First-principles data

Na₃Sr₃SbAs₂ [P6̄2m] by r2SCAN+rVV10 => average volume per atom 28 Å3/atom
TaCo₃ [I4/mmm] by DFT (r2SCAN) => average volume per atom 12 Å3/atom [measured: TaCo3 (Pm-3m): volume = 12.36 Å³/atom (diffraction)]
Cs₂RbSn₂I₇ [I4/mmm] by r2SCAN+rVV10 => average volume per atom 49 Å3/atom
C₁₂H₁₆MgO₈ [P2₁/c] by r2SCAN+rVV10 => average volume per atom 9 Å3/atom
Ca₂Ni₂Ga₃ [C2/m] by DFT (r2SCAN) => average volume per atom 18 Å3/atom
TaPd₆Au₅ [Cmmm] by DFT (r2SCAN) => average volume per atom 16 Å3/atom
C₂H₂ClN₃ [Pca2₁] by r2SCAN+rVV10 => average volume per atom 12 Å3/atom [measured: volume = 12.58 Å³/atom (296 K, diffraction)]
Tl2UO2(TeO3)2 [P21/c] by r2SCAN+rVV10 => average volume per atom 18 Å3/atom [measured: volume = 18.07 Å³/atom (193 K, diffraction)]
Sr₃S₂I₂ [C2/m] by r2SCAN+rVV10 => average volume per atom 35 Å3/atom
AgPdBr₃ [P1̄] by r2SCAN+rVV10 => average volume per atom 26 Å3/atom
CdAt [P3̄m1] by r2SCAN+rVV10 => average volume per atom 40 Å3/atom
La₃RuBi [Pm] by r2SCAN+rVV10 => average volume per atom 31 Å3/atom
CsTlSiF₆ [P312] by DFT (r2SCAN) => average volume per atom 21 Å3/atom
LiZnPO4 [Pna21] by DFT (r2SCAN) => average volume per atom 12 Å3/atom [measured: LiZnPO4 (Cc): volume = 12.02 Å³/atom (diffraction)]
Sc₄NiZn₂Ga [R3̄m] by DFT (r2SCAN) => average volume per atom 18 Å3/atom
CaAl₁₂O₁₉ [P6₃mc] by DFT (r2SCAN) => average volume per atom 9 Å3/atom
K₂Li₄UO₆ [P3̄m1] by DFT (r2SCAN) => average volume per atom 14 Å3/atom [measured: volume = 13.64 Å³/atom (diffraction)]
FrRbO₂ [C2/c] by r2SCAN+rVV10 => average volume per atom 25 Å3/atom
Ba₂AgSn₂ [C2/m] by DFT (r2SCAN) => average volume per atom 35 Å3/atom
LiPaPd₂As₂ [P3̄m1] by DFT (r2SCAN) => average volume per atom 17 Å3/atom
Fe₂Rh₅Al [Pbam] by DFT (r2SCAN) => average volume per atom 14 Å3/atom
Am₂O(PO₄)₂ [Cmce] by DFT (r2SCAN) => average volume per atom 15 Å3/atom
WNiIr [Imm2] by DFT (r2SCAN) => average volume per atom 14 Å3/atom
Ba2VN3 [Cmcm] by DFT (r2SCAN) => average volume per atom 19 Å3/atom
K₆InO₄ [P6₃mc] by DFT (r2SCAN) => average volume per atom 21 Å3/atom
La2AlCrO6 [C2/m] by r2SCAN+U => average volume per atom 11 Å3/atom
PaFeSi₂ [Pnma] by DFT (r2SCAN) => average volume per atom 16 Å3/atom
C₁₅H₁₁MnN₁₂ [P1̄] by r2SCAN+rVV10 => average volume per atom 10 Å3/atom
TlGeON [Pca2₁] by r2SCAN+rVV10 => average volume per atom 16 Å3/atom
SrCaZn₁₀ [Pmmm] by DFT (r2SCAN) => average volume per atom 18 Å3/atom
Zr₂MoB₆ [P6/mmm] by DFT (r2SCAN) => average volume per atom 10 Å3/atom
Ba₅Y [P4/mmm] by DFT (r2SCAN) => average volume per atom 60 Å3/atom